At the hybrid DFT (HSE06) level, SrLaCuS3 (Cmcm, No. 63) shows a calculated bandgap of 2.4 eV. Experimentally, SrLaCuS3 (alloy, Pnma) has a band gap of 1.86 eV (diffuse reflectance).

According to hybrid DFT (HSE06), the Ti2V3Si4(010) surface (P21/c, No. 14) (film 12.8 angstroms in thickness) has a calculated bandgap of 0.0 eV.

According to HISS, the wurtzite CdO(11-20) surface (P63mc, No. 186) (film 14.5 angstroms in thickness) has a calculated bandgap of 2.2 eV. Measurements on bulk CdO (Fm-3m) find an optical gap of 2.2 eV.

At the hybrid DFT (HSE06) level, MgZn2P2 (P-3m1, No. 164) shows a calculated bandgap of 1.2 eV.

According to PBEsol+DMFT, ordered Ti0.5Zr0.5Se1.75Te0.25 (Pm, No. 6) has a calculated bandgap of 0.0 eV.

According to hybrid DFT (HSE06), the HgZn2SSe2(010) surface (Cm, No. 8) (film 6.0 angstroms in thickness) has a calculated bandgap of 2.4 eV.

At the HSE03+SOC level, the CaMgLa2(110) surface (P4/mmm, No. 123) (film 11.3 angstroms in thickness) shows a calculated bandgap of 0.0 eV.

According to DFT-PBEsol, the HfZr2Ag(110) surface (P4/mmm, No. 123) (film 8.9 angstroms in thickness) has a calculated bandgap of 0.0 eV.

According to HISS, a thin film exposing the (100) face of BaSr8Ca4 (thickness ≈ 7 Å, indices referred to the ordered cell, Li substituted for the outermost Ca) has a calculated bandgap of 0.0 eV.

According to DFT (r2SCAN), a (100) film of Y5P4S (about 9 Å thick ({310} on the underlying cubic axes), with Sc for the outermost Y) has a calculated bandgap of 0.0 eV.

At the rev-vdW-DF2 level, the ordered GeSe0.5Te0.5(010) surface (Cm, No. 8) (film 10.1 angstroms in thickness) shows a calculated bandgap of 0.7 eV.

At the hybrid DFT (HSE06) level, the (0001) surface of Au3Ag (P63/mmc) (7.2 Å film) shows a calculated bandgap of 0.0 eV.